We ran HSE06 on CrGe (space group P6/mmm) and found that its DOS near E_F (about ±0.2 eV) is 0.415 states/eV per atom.
When the Ge1 Mg1 N2 (110) surface (space group I-42d) (10.0 Å film) is calculated with PBEsol, the E_surf is 1.87 J m⁻².
We ran mBEEF on Br replacing Cl (site 1 of 2) in Bi2 Cl2 S1 Te1 (space group P3m1) (1 in 8) (remark: doubtful: it includes the strain energy of another functional's geometry) and found that its substitutional energy is 0.32 eV.
When the F1 O3 Se1 Y1 (010) surface (space group P21/m) (7.0 Å film) is calculated with HSE06, the theoretical smallest direct gap is 5.845 eV.
When Ca replacing Ba (12-fold site) in tI32-BaGe3 (1 in 8) is calculated with PBEsol, the DOS near E_F (about ±0.4 eV) is 0.408 states/eV per atom.
We ran r2SCAN on Ca2 Pd3 (space group P4/mbm) and found that its cell parameter a is 7.079 Å, its c is 4.120 Å, its density is 6.425 g cm⁻³, its mean NN distance is 2.740 Å and its shortest interatomic distance is 2.662 Å.
When Au replacing Cu in ordered CuGa0.5Al1.5 (space group P-4m2) (1 in 8) is calculated with r2SCAN, the cell parameter a is 4.075 Å, the c is 5.774 Å, the average bond length at the dopant site (8 nearest neighbors) is 2.590 Å and the change in cell volume per atom is 2.100 %.
We ran PBEsol on Bi replacing Cd in As2 Cd1 (space group I4122) (1 in 8) and found that its substitutional energy is 1.21 eV.
We ran HSE06 on the C3 Si2 Ti1 (11-20) surface (space group P3m1) (9.4 Å film) and found that its IP is 5.11 eV.
We ran HSE06 on Ag3 As1 Cs1 P1 Rb2 (space group R3m) and found that its mean atomic volume is 30.9 Å3/atom.
We ran HSE06 on Al replacing Cr in rock-salt CrN (space group Fm-3m) (12.5% Al) (remark: not the ground state) and found that its DOS near E_F (about ±0.4 eV) is 0.017 states/eV per atom, its total spin moment per cell is 21 Bohr magnetons and its largest atomic spin magnetic moment is 2.702 Bohr magnetons.
When the (010) surface of Rh2AgZn3 (space group Cmmm) (6.3 Å film) is calculated with r2SCAN, the E_surf is 1.72 J m⁻².
When MgCdZnO3 (space group C2/m) is calculated with HSE06 (remark: doubtful: it includes the strain energy of another functional's geometry), the enthalpy of formation is -1.71 eV atom⁻¹.
We ran SCAN+rVV10 on In1 Sn1 Zn1 (space group F-43m) (remark: doubtful: it includes the strain energy of another functional's geometry) and found that its enthalpy of formation is 0.05 eV atom⁻¹.
We ran HSE06+D3(BJ) on AgNCO (space group P21/m) and found that its theoretical electronic band gap is 3.43 eV.
We ran HSE06 on the Al1 Cu1 Zn2 (100) surface (space group I4/mmm) (5.6 Å film) (remark: doubtful: it includes the strain energy of another functional's geometry) and found that its E_surf is 1.05 J m⁻².
When the Al5 La1 Ni2 (010) surface (space group Immm) (7.0 Å film) is calculated with SG4, the E_vac − E_F is 3.82 eV.
When Ga1 Mg9 Sn2 (space group P4/mmm) is calculated with sX-LDA, the DOS near E_F (about ±0.4 eV) is 0.355 states/eV per atom.
We ran r2SCAN on the Cl5 Fr2 O1 W1 (100) surface (space group I4mm) (7.1 Å film) and found that its DOS near E_F (about ±0.2 eV) is 0.562 states/eV per atom.
We ran PBEsol on the (101) surface of Ru4NiAl5 (space group P4/mmm) (11.7 Å film) and found that its E_vac − E_F is 3.95 eV.
We ran M05 on C replacing O (next to 2 Ga and 1 Ta) in wolframite-type GaTaO4 (1 in 16) and found that its theoretical width of the largest electronic gap close to E_F is 4.174 eV and its theoretical gap between the highest occupied and lowest unoccupied levels is 4.174 eV. Experimentally, undoped GaTaO4 (P2/c) has a band gap of 4.61 eV (powder, diffuse reflectance).
We ran TASK on vanadium replacing Cd in wurtzite CdSe (space group P63mc) (1 in 18) and found that its total spin moment per cell is 3 Bohr magnetons and its largest atomic spin magnetic moment is 2.593 Bohr magnetons.
We ran r2SCAN+D3(BJ)-ATM on the (11-20) surface of NaBC (space group P63/mmc) (8.4 Å film) and found that its conduction band minimum below the vacuum level is 1.72 eV.
When Co3 Si1 (space group P63/mmc) is calculated with r2SCAN, the cell parameter a is 4.892 Å and the c is 3.909 Å. In the lab, Co3 Si1 (P63/mmc) shows a = 4.98, c = 4.07 Å (powder).
We ran HSE06 on Te replacing P (site 2 of 5) in As1 In6 P5 (space group Pm) (1 in 10) (remark: doubtful: it includes the strain energy of another functional's geometry) and found that its substitutional energy is 0.97 eV.
We ran r2SCAN on Rb replacing Ba in Ba2 Ga1 Sr1 (space group P4/mmm) (1 in 16) and found that its substitutional energy is 0.94 eV.
When Cd2HgS2Se (space group Cmc21) is calculated with r2SCAN, the mean atomic volume is 26.7 Å3/atom.
When the In1 P1 (001) surface (space group P42/mnm) (18.7 Å film) is calculated with HSE06, the mean NN distance is 2.517 Å, the film thickness (nucleus to nucleus) is 17.09 Å and the shortest interatomic distance is 2.478 Å.
When vanadium replacing Sb (6-fold site) in Sb4 Te3 (space group R-3m) (1 in 16) is calculated with HSE06 (remark: doubtful: the moment doesn't fit the electron count, so bands are partly filled on this k-mesh), the theoretical gap between the highest occupied and lowest unoccupied levels is 0.000 eV, the total spin moment per cell is 2.75 Bohr magnetons and the largest atomic spin magnetic moment is 2.613 Bohr magnetons.
When the (110) surface of Y2ScZn (space group P4mm) (12.1 Å film) is calculated with r2SCAN, the E_vac − E_F is 3.09 eV.
We ran r2SCAN on the (110) surface of Nb4Mn5Al (space group P4/mmm) (8.6 Å film) and found that its theoretical electronic band gap is 0.00 eV.
When N substituting for O in Rb2HgO2 (space group I4/mmm) (1 in 18) is calculated with vdW-DF-C09, the theoretical width of the largest electronic gap close to E_F is 1.371 eV and the theoretical gap between the highest occupied and lowest unoccupied levels is 0.000 eV.